{"compound": "Zr2Ti2SiGe", "space_group": "Imma, no. 74", "method": "HSE06", "calculated Eg [eV]": 0.0}
{"compound": "ThCdNAs", "space_group": "R-3m, no. 166", "system": "+1.5% uniaxial strain along [11-20], other dimensions held", "method": "PBEsol", "calculated Eg [eV]": 0.4}
{"compound": "GaAl3PAs3", "space_group": "Cm, no. 8", "method": "HSE12s", "calculated Eg [eV]": 2.1}
{"compound": "La2PtSe", "space_group": "P4/mmm, no. 123", "method": "HSE06", "calculated Eg [eV]": 0.0}
{"compound": "Cs2MnCl5Br", "space_group": "I4mm", "method": "PBEsol+DMFT", "calculated Eg [eV]": 1.5}
{"compound": "alpha-AgGaO2", "system": "-1% uniaxial strain along [11-20]", "method": "QSGW", "calculated Eg [eV]": 2.8, "measured": "unstrained AgGaO2 (α, R-3m): band gap = 2.4 eV"}
{"compound": "ordered AlP0.5Sb0.5", "space_group": "Pmc21, no. 26", "system": "-1.2% uniaxial strain along [001]", "method": "HISS", "calculated Eg [eV]": 1.7}
{"compound": "GaAl3P3As", "space_group": "Pmm2, no. 25", "method": "HSE06", "calculated Eg [eV]": 2.1}
{"compound": "SiP", "space_group": "R3m, no. 160", "system": "at 4 GPa", "method": "rev-vdW-DF2", "calculated Eg [eV]": 0.0, "measured": "SiP (Cmc21) at ambient pressure: band gap = 1.71 eV"}
{"compound": "Li2AlBSe4", "space_group": "I-4, no. 82", "method": "PBEsol", "calculated Eg [eV]": 2.4}
{"compound": "Au2SnS3", "space_group": "Cc, no. 9", "method": "GW (G0W0@r2SCAN)", "calculated Eg [eV]": 1.1}
{"compound": "PbSiC3", "space_group": "R-3m, no. 166", "method": "rVV10", "calculated Eg [eV]": 0.0}
{"compound": "Sr4Ga6O12Te", "space_group": "I-43m, no. 217", "method": "HSE06", "calculated Eg [eV]": 3.2}
{"compound": "CdZn4SSe4", "space_group": "R3m, no. 160", "method": "HSE12s", "calculated Eg [eV]": 2.0}
{"compound": "YV2Ga2", "space_group": "I4/mmm", "system": "at 20 GPa", "method": "HISS", "calculated Eg [eV]": 0.0}
{"compound": "Fe3Co4Ge2", "space_group": "P-3m1, no. 164", "method": "HISS", "calculated Eg [eV]": 0.0}
{"compound": "ordered Ba0.25Sr0.75S", "space_group": "P4/mmm, no. 123", "method": "GW (G0W0@HSE06)", "calculated Eg [eV]": 4.2}
{"compound": "HgO", "space_group": "R3m, no. 160", "system": "on the lattice of CdO", "method": "PBEsol+U", "calculated Eg [eV]": 0.0, "measured": "unstrained HgO (Pnma): band gap = 2.2 eV (at an unstated temperature)"}
{"compound": "InHOSe", "space_group": "P21/m", "method": "HSE06", "calculated Eg [eV]": 1.8}
{"compound": "delafossite CuAlO2", "space_group": "R-3m", "method": "LDA", "calculated Eg [eV]": 2.0}
{"compound": "ordered ZrS1.5Te0.5", "space_group": "P3m1, no. 156", "method": "HSE06", "calculated Eg [eV]": 0.0}
{"compound": "CaMgIn", "space_group": "I4/mmm", "method": "HSE06", "calculated Eg [eV]": 0.0}
{"compound": "BaAl2SiSe6", "space_group": "P1", "method": "GW (G0W0@PBEsol)", "calculated Eg [eV]": 3.5}
{"compound": "CsRbInGaO4", "space_group": "I-4, no. 82", "method": "r2SCANh", "calculated Eg [eV]": 3.7}